formula, space group, case, functional, remark, calculated electronic band gap [eV], measured
C₁₀H₁₂N₂O₄, "P1̄, #2", -, HSE06+D3, -, 5.33, -
Au₇Ag₂In₂, "C2/m, #12", -, r2SCAN, -, 0.00, -
Mg3Lu4Al, P4/mmm, "+2.4% biaxial strain in the (001) plane, other dimensions held", HSE06, -, 0.00, -
La₂TaNbO₈, "P2, #3", -, GW (G0W0 from r2SCAN), -, 5.38, -
YRuPO, "P4/nmm, #129", +1% (001) biaxial strain, PBEsol+DMFT, -, 0.00, -
AgBC₄N₄, "P4̄3m, #215", -, evGW0@r2SCAN, -, 7.88, -
La₃Ag₃Bi₄, "I4̄3d, #220", -, HSE06, -, 0.75, -
La₂Mn₂O₅, "Pbam, #55", same cell size and shape as La₂Cu₂O₅, r2SCAN, -, 0.00, -
FeOCl, -, 2D sheet, LDA, not the ground state, 0.00, -
SnPtS₄, "P4̄m2, #115", "ε_[001] = +2%, uniaxial", r2SCANh, -, 2.24, -
Pb₃P₂Se₆, "P3̄, #147", "ε_[11̄00] = -1%, uniaxial", SCAN0, -, 2.10, -
Ag₄Cl₂IBr, "Fmm2, #42", -, GW (G0W0 from HSE06), -, 2.95, -
FeNi2B, Pnma, "+1.5% biaxial strain in the (001) plane, other dimensions held", PBEsol, -, 0.00, -
Sb2CrO2S3, I4/mmm, spins ferromagnetic, HSE06, -, 0.00, -
ZnTiF6, Fm-3m, -, LC-ωPBE, -, 12.34, -
BaSeP₂O₈, "C2/m, #12", -, HSE06, -, 4.40, -
C15H10O2, P-1, -, LDA, -, 1.55, -
Po₃AsP, "P2/c, #13", +2.25% (100) biaxial strain, r2SCAN+D3(BJ), -, 0.00, -
MgTi₂C, "R3̄m, #166", under +5.4% shear between [112̄0] and [0001], PBEsol+DMFT, -, 0.00, -
Ruddlesden-Popper Sr₂SnO₄, "I4/mmm, #139", external pressure of 3 GPa, HSE06, -, 4.75, "Sr2SnO4 (Cmce) at ambient pressure: optical gap 4.6 eV (roughly, at an unstated temperature, by optical absorption)"
Ge₃SeTe₂, "P3̄m1, #164", -, GW (G0W0 from HSE06), -, 0.38, -
PdCu₂Cd₂, "R3̄m, #166", -, HSE03, -, 0.00, -
Mg₂CdSn₃O₆, "Cm, #8", -, HSE06, -, 2.43, -
YScTi₂V₂Ir₄, "C222, #21", -4.5% (001) biaxial strain, r2SCAN+SOC, -, 0.00, -
AlSCl, R3m, +1.6% uniaxial strain along [11-20], DD-r2SCANH, -, 5.95, -
Pb₃Hg₄STe₆, "R3m, #160", -, HSE06, -, 0.70, -
Ti₈Fe₆IrPt, "I4/mmm, #139", -1% (110) biaxial strain, r2SCAN+rVV10, -, 0.00, -
YHBrI, "P3̄m1, #164", -, optB88-vdW, -, 3.07, -
CsAgS₃, "C2/c, #15", "ε_biax = +2% in the (001) plane, all other strains zero", MS0, -, 2.06, -
Ba₄SrCaN₂Bi₂, "Cmmm, #65", -, AM05, -, 0.00, -
Mg₂AgAu₃Hg₁₀, "Cm, #8", same cell size and shape as Mg₂AgAu₃Zn₁₀, PBEsol, -, 0.00, -
As₂S₂Te, "I4/mmm, #139", -, WC, -, 0.00, -